Simulation summary

SevenNet-0 (machine-learned potential) predicts that Mn2SSe (R-3m, #166) (+1.5% biaxial strain in the (0001) plane) has a lowest optical phonon at the zone centre (negative if imaginary) of 103.4 cm⁻¹.
PET-OMat-S (machine-learned potential) gives Al3PAs2 (Cc, #9) a shear modulus (Hill average) of 41.53 GPa, a Young's modulus (Hill average) of 104.5 GPa, a highest zone-centre vibration of the computed cell of 408.6 cm⁻¹, an energy relative to the Imm2 order of -0.558 meV/atom, a Poisson's ratio (Hill average) of 0.258 and a Vickers hardness (empirical estimate) of 6.271 GPa.
PET-OMat-S (machine-learned potential) gives MgCdS2 (R-3m, #166) (-1.5% biaxial strain in the (0001) plane) an energy relative to the unstrained cell of 3.753 meV/atom and a mean in-plane stress, positive in tension of -2.097 GPa.
DFT-PBE gives yttrium nickel borocarbide (I4/mmm, #139) (-1.5% biaxial strain in the (110) plane) a density of states within about 0.2 eV of the Fermi level of 0.469 states/eV per atom, an energy relative to the unstrained cell of 5.756 meV/atom and a mean in-plane stress, positive in tension of -5.737 GPa.
DFT (r2SCAN) gives AgCuAl2 (Pmm2, #25) a density of states within about 0.2 eV of the Fermi level of 0.222 states/eV per atom and a mean Fermi velocity of 8.740 10⁵ m/s.
MACE-MPA-0 (machine-learned potential) predicts that GeSi5C6 (P3m1) has a volume of 10.8 Å³ per atom.
PET-MAD-S 1.6 (machine-learned potential) gives CdHgZnTe3 (P3m1, #156) (-3.6% biaxial strain in the (0001) plane, other dimensions held) a lowest optical phonon at the zone centre (negative if imaginary) of 19.19 cm⁻¹.
PET-OMAD-S+D3(BJ) (machine-learned potential) predicts that SnMgO2 (P4mm) has a volume of 15.7 Å³ per atom.
DFT-PBE predicts that PtIrNi2Si2 (P3m1, #156) has a volume of 13.3 Å³ per atom.
Experimentally, SrTiO3 (I4/mcm) has a band gap of 3.2 eV (single crystal, 4.2 K, spectroscopic ellipsometry). DFT (r2SCAN) gives tetragonal strontium titanate a computed smallest direct gap of 2.302 eV.
Experimentally, unstrained Cu3Sn (phase not stated) has a band gap of 0 eV (a metal, no gap). RPBE predicts that ε-Cu3Sn (Pmmn) (-1.5% biaxial strain in the (001) plane) has a computed band gap of 0.00 eV.
DFT (r2SCAN) predicts that PbRu2SnO6 (P4/mmm, #123) (remark: doubtful: it includes the strain energy of another functional's geometry) has an energy of formation of -1.01 eV per atom.
DFT (LDA) predicts that Hf2Sn2PtS10 (P3m1) (on the lattice of Hf2Sn2PtSe10) has a computed band gap of 0.42 eV.
MACE-MPA-0 (machine-learned potential) predicts that ScGaAlN3 (P3m1, #156) has a lowest optical phonon at the zone centre (negative if imaginary) of 111.8 cm⁻¹.
DFT-PBEsol gives MgInAlO4 (R3m, #160) (at 4.5 GPa) a computed smallest direct gap of 2.951 eV.
PET-MAD-S 1.6 (machine-learned potential) predicts that Si2GeSn (P-4m2, #115) (+1% biaxial strain in the (001) plane) has an energy relative to the unstrained cell of 1.548 meV/atom and a mean in-plane stress, positive in tension of 1.007 GPa.